Computed values

Crystal; Space group; Functional; Cell volume per atom [Å³ per atom]; expt.
rhombohedral SrTiO3; R3m, No. 160; AM05; 12; SrTiO3 (Pm-3m): volume 11.85 Å³/atom (diffraction)